Comparing methods with experiment: formation energy

FeOCl (Pmmn): calculated: HSE06+D3 -1.513 eV/atom; hybrid DFT (HSE06) -1.485 eV/atom; DFT (LDA) -1.15 eV/atom; DFT-PBEsol -1.05 eV/atom; PBE0 -1.489 eV/atom; DFT (r2SCAN) -1.425 eV/atom; PBE+U -1.4 eV/atom; DFT-PBE -1.053 eV/atom | expt.: -411 kJ/mol, or -1.42 eV/atom (formation enthalpy, powder, 298.15 K, HCl solution calorimetry); -97.65 kcal/mol, or -1.412 eV/atom (formation enthalpy, 298 K); -407.1 kJ/mol, or -1.406 eV/atom (formation enthalpy, 298 K)
CaHg3 (P63/mmc): calculated: DFT (r2SCAN) -0.435 eV/atom; r2SCAN+rVV10 -0.457 eV/atom | expt.: -180 kJ/mol, or -0.466 eV/atom (formation enthalpy, 298 K, Knudsen effusion mass spectrometry)
MgSiF6·6H2O (P21/c): calculated: r2SCAN+rVV10 -1.868 eV/atom | expt.: -4579 kJ/mol for MgSiF6(H2O)6, or -1.825 eV/atom (formation enthalpy, monoclinic)
TmOCl (R-3m): calculated: vdW-DF3-opt2 -3.384 eV/atom; vdW-DF-cx -3.325 eV/atom; r2SCAN+D4 -3.568 eV/atom; r2SCAN+rVV10 -3.588 eV/atom | expt.: -994.6 kJ/mol, or -3.436 eV/atom (formation enthalpy, powder, 298 K, oxide melt drop solution calorimetry)
Sr(IO3)2 (P-1): calculated: DFT (r2SCAN) -1.135 eV/atom | expt.: -1019.2 kJ/mol, or -1.1737 eV/atom (formation enthalpy, 298 K); -1019 kJ/mol, or -1.173 eV/atom (formation enthalpy, 298 K); -1060 kJ/mol, or -1.221 eV/atom (formation enthalpy, triclinic)
Zr2Ni (I4/mcm): calculated: SevenNet-l3i5 (machine-learned potential) -0.332 eV/atom; MACE-MPA-0 (machine-learned potential) -0.327 eV/atom; DFT-PBE -0.336 eV/atom; DFT (r2SCAN) -0.315 eV/atom; DFT-PBEsol -0.35 eV/atom; DFT (LDA) -0.358 eV/atom; PET-OMat-S (machine-learned potential) -0.327 eV/atom | expt.: -93.5 kJ/mol, or -0.323 eV per atom (formation enthalpy, by direct synthesis calorimetry)
Au2P3 (C2/m): calculated: SevenNet-l3i5 (machine-learned potential) -0.131 eV/atom; SevenNet-0 (machine-learned potential) -0.145 eV/atom; PET-OMat-S (machine-learned potential) -0.155 eV/atom; DFT (r2SCAN) -0.166 eV/atom; DFT-PBEsol -0.12 eV/atom; r2SCAN+rVV10 -0.143 eV/atom | expt.: -96 kJ/mol, or -0.2 eV/atom (formation enthalpy); -102.5 kJ/mol, or -0.2125 eV/atom (formation enthalpy, 298 K); -23.3 kcal/mol, or -0.202 eV/atom (formation enthalpy, 298 K); -24.1 kcal/mol, or -0.209 eV/atom (formation enthalpy, single crystal, 298 K)
GdRh (Pm-3m): calculated: DFT (LDA) -0.758 eV/atom; PET-OMATPES (a learned potential that was trained on r2SCAN), at its own relaxed structure and not DFT's -0.811 eV/atom; DFT-PBE -0.764 eV/atom; rev-vdW-DF2 -0.788 eV/atom; DFT (r2SCAN) -0.776 eV/atom; DFT-PBEsol -0.739 eV/atom; PBE0 -0.918 eV/atom; MACE-MPA-0 (a learned potential that was trained on PBE), at its own relaxed structure and not DFT's -0.8 eV/atom | expt.: -140 kJ/mol, or -0.75 eV/atom (formation enthalpy, 298 K, high temperature calorimetry); -144.8 kJ/mol, or -0.7504 eV/atom (formation enthalpy, powder, direct synthesis calorimetry)
KSb (P21/c): calculated: DFT (r2SCAN) -0.583 eV/atom; r2SCAN+rVV10, corrected for spin-orbit coupling -0.57 eV/atom; PBE0 -0.52 eV/atom; hybrid DFT (HSE06) -0.5 eV/atom; DFT (LDA) -0.464 eV/atom; BLYP -0.518 eV/atom; r2SCAN+D3 -0.583 eV/atom; DFT-PBE -0.444 eV/atom | expt.: -82.42 kJ/mol, or -0.4271 eV/atom (formation enthalpy, 298.15 K, National Bureau of Standards selected value); -83 kJ/mol, or -0.43 eV/atom (formation enthalpy, 298 K, thermochemical tables)
CaC2 (I4/mmm): calculated: DFT-PBE 0.013 eV/atom; DFT (LDA) 0.08 eV/atom; r2SCAN-L -0.159 eV/atom; DFT (r2SCAN) -0.139 eV/atom; optB86b-vdW -0.088 eV/atom; hybrid DFT (HSE06) -0.014 eV/atom; PBE0 -0.033 eV/atom; DFT-PBEsol 0.067 eV/atom | expt.: -59.8 kJ/mol, or -0.207 eV/atom (formation enthalpy, C11, 298 K); -62.7 kJ/mol, or -0.217 eV/atom (formation enthalpy, 298 K); -14.1 kcal/mol, or -0.204 eV/atom (formation enthalpy, tetragonal)
BaSn3 (P63/mmc): calculated: PET-OMAD-S (machine-learned potential) -0.522 eV/atom; DFT-PBEsol -0.528 eV/atom; MACE-MPA-0 (machine-learned potential) -0.467 eV/atom; DFT-PBE -0.474 eV/atom; DFT (LDA) -0.557 eV/atom; DFT (r2SCAN) -0.494 eV/atom; PBE+D3(BJ) -0.5 eV/atom; r2SCAN+rVV10 -0.541 eV/atom | expt.: -189 kJ/mol, or -0.49 eV/atom (formation enthalpy, from Ba and grey Sn)
FeB-type LaSi (Pnma): calculated: r2SCAN+rVV10 -0.819 eV/atom; revTPSS -0.825 eV/atom; DFT-PBE -0.738 eV/atom; r2SCAN+D4 -0.81 eV/atom; AM05 -0.781 eV/atom; DFT (r2SCAN) -0.803 eV/atom; MS2 -0.705 eV/atom; hybrid DFT (HSE06) -0.829 eV/atom | expt.: -130 kJ/mol, or -0.65 eV/atom (formation enthalpy, 298 K)
AuBe5-type ZrNi5 (F-43m): calculated: DFT (r2SCAN) -0.302 eV/atom; optB86b-vdW -0.345 eV/atom; PBE0 -0.324 eV/atom; B3LYP -0.356 eV/atom; DFT (LDA) -0.359 eV/atom; hybrid DFT (HSE06) -0.326 eV/atom; BLYP -0.347 eV/atom; DFT-PBEsol -0.339 eV/atom | expt.: -210 kJ/mol, or -0.362 eV per atom (formation enthalpy); -209.9 kJ/mol, or -0.3625 eV/atom (formation enthalpy, powder, calorimetry)
NaIO3 (Pnma): calculated: DFT-PBEsol -1.006 eV/atom; r2SCAN+rVV10 -1.011 eV/atom; DFT-PBE -0.871 eV/atom; DFT (r2SCAN) -0.956 eV/atom; hybrid DFT (HSE06) -0.839 eV/atom; MACE-MPA-0 (machine-learned potential) -1.114 eV/atom | expt.: -481.8 kJ/mol, or -0.9987 eV/atom (formation enthalpy, 298.15 K, National Bureau of Standards evaluation of thermochemical measurements); -481.79 kJ/mol, or -0.99868 eV/atom (formation enthalpy, 298 K)
B1 NaCl: calculated: DFT-PBEsol -1.848 eV/atom; DFT (LDA) -2.019 eV/atom; PET-OMAD-S (machine-learned potential) -1.835 eV/atom; PBE0 -1.953 eV/atom; BLYP -1.929 eV/atom; hybrid DFT (HSE06) -1.943 eV/atom; rVV10 -2.018 eV/atom; DFT-PBE -1.847 eV/atom | expt.: -412.8 kJ/mol, or -2.139 eV/atom (formation enthalpy, 298 K); -411 kJ/mol, or -2.13 eV/atom (formation enthalpy, 298 K, bomb calorimetry)
Na2SO3 (P-3): calculated: HSEsol -1.777 eV/atom; optB88-vdW -1.827 eV/atom; MS2 -1.716 eV/atom; DFT-PBE -1.662 eV/atom; hybrid DFT (HSE06) -1.712 eV/atom; PBE0 -1.72 eV/atom; DFT (r2SCAN) -1.813 eV/atom; DFT-PBEsol -1.731 eV/atom | expt.: -1100.8 kJ/mol, or -1.9015 eV/atom (formation enthalpy, 298 K); -263.1 kcal/mol, or -1.902 eV/atom (formation enthalpy, 298 K); -260.6 kcal/mol, or -1.883 eV/atom (formation enthalpy, hexagonal); -1123 kJ/mol, or -1.9399 eV/atom (formation enthalpy, 298.15 K)